DFT-PBEsol predicts that a (001) film of Co3Se4 (~11 Å thick) has a work function φ of 5.05 eV.

DFT-PBEsol predicts that Na2CdSnS4 in I-42m has a unit-cell parameter a of 7.272 angstrom, a unit cell dimension c of 6.580 angstrom, a mass per unit volume of 3.869 g/cc, a mean nearest-neighbor separation of 2.597 angstrom and a minimum interatomic distance of 2.413 angstrom.

DFT-PBE gives wurtzite BP(10-10) in P63mc (8.3 Å thick film) an ionization potential (IP) of 5.12 eV.

PET-MAD-S 1.6+D3(BJ) (machine-learned potential) gives TaP(110) in I41md (7.0 Å thick film) a surface formation energy of 2.75 J/m2.

DFT-r2SCAN predicts that Ni2InBi in Pmn21 has a D(E) averaged from about 0.2 eV below to about 0.2 eV above E_F of 0.543 states/eV per atom.

MS2 gives Ge7C in Cm a D(E) averaged from about 0.4 eV below to about 0.4 eV above E_F of 0.084 states/eV per atom.

DFT-PBEsol predicts that InGaO3(0001) in R-3 (9.4 Å thick film) has a mean nearest-neighbor separation of 1.985 angstrom, a slab thickness d between the centres of the outermost atoms of 7.191 angstrom and a minimum interatomic distance of 1.908 angstrom.

As measured, undoped LiGaS2 (orthorhombic Pna21) has a band gap of 4.15 eV (single crystal, optical absorption). DFT-PBE gives a neutral S vacancy defect (Vac_S) (next to 3 Ga and 1 Li) in LiGaS2 in Pmn21 (supercell of 32 atoms) a calculated widest gap in the density of states around E_F of 1.631 eV and a calculated HOMO-LUMO energy gap ΔE_HL of 1.631 eV.

DFT-PBE predicts that a neutral Y vacancy (next to 12 Al and 4 Y) in LaY3Al8 in P-4m2 (24-atom cell, from the pure elements) has a defect formation enthalpy ΔH_f of 2.19 eV.

PBE+D3(BJ) predicts that ZrSnS4 in P2/m has a cell volume per atom of 22.3 Å³ per atom.

DFT-r2SCAN gives a neutral Nb vacancy defect (Vac_Nb) (next to 6 Se) in Nb2W2S3Se5 in P3m1 (supercell of 36 atoms) a D(E) averaged from about 0.4 eV below to about 0.4 eV above E_F of 0.319 states/eV per atom.

DFT (LDA) gives a sheet of Hf2ZrS6 in P-31m (4-layer) an EA of 5.61 eV.

When MoTe2 (P63/mmc) is measured, the electron affinity is 4.14 eV (film, 5.6 nm, UPS valence edge combined with the Tauc gap). rev-vdW-DF2 predicts that a sheet of 3R-MoTe2 (1L nanosheet) has an EA of 3.97 eV.

DFT-PBE gives the (001) surface of rock-salt ScN in Fm-3m (9.0 Å film) an EA of 3.44 eV.

MACE-MPA-0+D3(BJ) (machine-learned potential) gives NaAgO in I4/mmm a formation energy of -0.90 eV atom⁻¹.

PBE+D3(BJ) gives a sheet of NbWMoS6 in Cm (2-layer) a mean nearest-neighbor separation of 2.412 angstrom, a thickness excluding van der Waals radii of 9.066 angstrom and an average spacing between adjacent layers of 5.900 angstrom.

PBE+rVV10L predicts that Ge-III has a calculated energy gap of 0.26 eV.

PET-MAD-S 1.6 (machine-learned potential) predicts that the (11-20) surface of CdHgTe2 in P3m1 (9.2 Å film) has a surface formation energy of 0.20 J/m2.

DFT-PBEsol gives the (111) surface plane of diamond (C) (slab thickness 10.3 Å, H-passivated) a z_max − z_min of the non-H nuclei in the slab of 8.680 angstrom and a shortest distance between non-H atoms of 1.530 angstrom.

DFT-r2SCAN predicts that AuNiPdSn in P3m1 has a D(E) averaged from about 0.2 eV below to about 0.2 eV above E_F of 0.464 states/eV per atom and a mean Fermi speed of 5.203 10⁵ m/s.

DFT-PBE predicts that InGa2AsSb2(11-20) in P3m1 (4.4 Å thick film) has an ionization potential (IP) of 4.99 eV.

DFT-PBE gives a neutral Te vacancy defect (Vac_Te) (next to 1 Sb and 2 Sc) in a sheet of Bi2ScSbSe2Te4 (supercell of 20 atoms) an ionization potential (IP) of 4.91 eV.

Experimentally, Bi2OS2 (P4/nmm) has a band gap of 0.99 eV (tetragonal layered, CeOBiS2 type, powder, diffuse reflectance). PBE+D3(BJ) predicts that Bi2OS2 in P4/nmm has a calculated energy gap of 0.89 eV.

PET-OMAD-S (machine-learned potential) predicts that a P atom occupying a C lattice site (P_C) in Ag2Mg2CO in R3m (at a (0001) biaxial strain of -0.8% (ordered structure's axes), site fraction 1/4) has an energy of substitution of -2.27 eV.

rVV10 predicts that a sheet of MnFeSSe in Pmm2 (2-layer) (remark: doubtful: the cells may be in different spin or electronic states, so their differences needn't come from the stated change) has a mean nearest-neighbor separation of 2.323 angstrom, a thickness excluding van der Waals radii of 8.241 angstrom and an average spacing between adjacent layers of 5.437 angstrom.

DFT (LDA) predicts that a (110) film of AlAs (about 14 Å thick) has an EA of 4.57 eV.

DFT (LDA) predicts that C49 HfGe2(001) (7.4 Å thick film) has a mean nearest-neighbor separation of 2.601 angstrom, a slab thickness d between the centres of the outermost atoms of 5.774 angstrom and a minimum interatomic distance of 2.515 angstrom.

DFT-PBE predicts that a neutral vacancy (Vac_Fe) in Fe in I4/mmm (supercell of 32 atoms) has an average outward breathing displacement of the defect's nearest neighbours of -0.018 angstrom and a largest atomic shift in the host crystal of 0.037 angstrom.

DFT-PBEsol gives a neutral Al vacancy defect (Vac_Al) in chalcopyrite GaAlP2 (supercell of 32 atoms) an average outward breathing displacement of the defect's nearest neighbours of -0.124 angstrom and a largest atomic shift in the host crystal of 0.141 angstrom.

PET-OMat-S (machine-learned potential) gives Ta2VC3 in P-3m1 a Voigt–Reuss–Hill shear modulus of 188.2 GPa, a polycrystalline Young's modulus (Hill) of 466.2 GPa, an elastic modulus C11 of 536.7 GPa, an elastic modulus C12 of 174.9 GPa, an elastic modulus C13 of 187.0 GPa and an elastic modulus C33 of 508.8 GPa.

DFT-PBE predicts that Li5LaSi4 in P4/m has a calculated energy gap of 0.00 eV.

DFT-r2SCAN gives AlBP2 in P-4m2 a calculated energy gap of 0.95 eV.